Simulation summary

Li2CuO2 [C2/m] / r²SCAN+rVV10 / highest spin magnetic moment among all atomic sites 0.638 μ_B [measured: Li2CuO2 (orthorhombic Immm): ordered moment 0.963 μB (single crystal, for Cu, 2 K, single-crystal neutron diffraction)]
AlGeP [P3m1], (11-20) surface, 9.8 Å film / PBEsol / VBM depth below vacuum 5.10 eV
inverse spinel NiAl$_2$O$_4$ [Imma], neutral antisite nickel on the aluminum sublattice (Ni$_\text{Al}$) (6-fold site), calculated in a cell of 28 atoms / HSE06 / calculated maximum gap around the Fermi energy 3.776 eV / calculated energy of the lowest unoccupied state relative to the highest occupied state 0.000 eV / total spin moment m$_s$ of the cell 9 μ_B / highest spin magnetic moment among all atomic sites 1.682 μ_B [measured: undoped NiAl2O4 (spinel, Fd-3m): optical gap 3.34 eV (ceramic, 298 K, direct-transition plot, UV-Vis absorption)]
Zr$_3$Co$_4$Ge$_4$ [C2/m], iron-on-cobalt substitution (Fe$_\text{Co}$), site fraction 1/12 / MACE-MPA-0 (machine-learned potential) / energy of substitution 0.32 eV
YTaIr$_2$Sb$_2$ [Pmn2$_1$], (110) surface, 12.0 Å thick film / PET-OMAD-S+D3(BJ) (machine-learned potential) / specific surface energy 2.35 J/m2
Ga$_8$P$_7$As [P1], neutral antisite arsenic on the phosphorus sublattice (As$_\text{P}$) (site 4 of 7), 32-site supercell, all Δμ = 0 relative to the elemental phases / LDA (remark: doubtful: it includes the strain energy of another functional's geometry) / E$_{form}$ 0.15 eV
V$_2$OF$_4$ [P$\bar{1}$], neutral oxygen interstitial (O$_\text{i}$), calculated in a cell of 28 atoms / r2SCAN / total spin moment m$_s$ of the cell 14 μ_B / highest spin magnetic moment among all atomic sites 1.688 μ_B
Ca$_2$LaYIr$_2$Zn$_2$ [C2] / HSEsol+SOC (remark: doubtful: it includes the strain energy of another functional's geometry) / formation energy referenced to the Amm2 phases of CaLaIrZn and CaYIrZn 0.541 meV per atom
VTiCN [R3m] / vdW-DF3-opt1 / D(E) averaged from about 0.4 eV below to about 0.4 eV above E$_F$ 0.514 states/eV per atom
double perovskite Sr$_2$InReO$_6$ / r2SCAN / ΔE$_f$ -2.39 eV per atom
NbCuAl [I4mm] / HSE06 / D(E) averaged from about 0.2 eV below to about 0.2 eV above E$_F$ 0.324 states/eV per atom / ⟨v$_F$⟩ 6.113 10⁵ m/s
Al$_2$B$_4$N$_5$P [P1], carbon-on-nitrogen substitution (C$_\text{N}$) (site 2 of 3), site fraction 1/15 / rev-vdW-DF2 (remark: doubtful: the cell isn't fully relaxed) / total spin moment m$_s$ of the cell 0.999 μ_B / highest spin magnetic moment among all atomic sites 0.104 μ_B